First-principles data

[GW (G₀W₀@r2SCAN)] Mg1 O3 Ti1 (space group C2/m), same cell size and shape as MgSiO3: calculated smallest direct gap = 6.460 eV [lab value: unstrained Mg1 O3 Ti1 (geikielite, R-3): band gap = 3.7 eV]
[DFT (PBEsol)] Si6GeC5 (space group P31m), +3% shear strain between [1-100] and [0001]: calculated smallest direct gap = 1.343 eV
[M06] InAl3AsSb3 (space group Cm), +2% biaxial strain in the (001) plane: calculated smallest direct gap = 1.272 eV
[DD-r2SCANH] Na1 S1 Se1 Y1 (space group Cmmm): calculated smallest direct gap = 3.153 eV
[DFT (PBEsol)] O6 Sb2 Sn1 Sr1 (space group R3), uniaxial ε_[0001] = +4.5%, ε⊥ = 0: calculated smallest direct gap = 3.010 eV
[HSE06 hybrid DFT] Cd1 Mg2 Se4 Zn1 (space group Cm), under biaxial strain of +1.6% in the (001) plane: calculated smallest direct gap = 2.529 eV
[HSE06 hybrid DFT] YAlO3 (space group R-3c), -1.2% biaxial strain in the (0001) plane: calculated smallest direct gap = 6.932 eV, energy relative to the unstrained cell = 5.066 meV/atom, mean in-plane stress, positive in tension = -6.507 GPa
[optB88-vdW] tetragonal SrHfO3 (space group I4/mcm), +1.5% biaxial strain in the (110) plane, other dimensions held: calculated smallest direct gap = 4.030 eV [lab value: SrHfO3 (Pnma): band gap = 6.1 eV (film, spectroscopic ellipsometry)]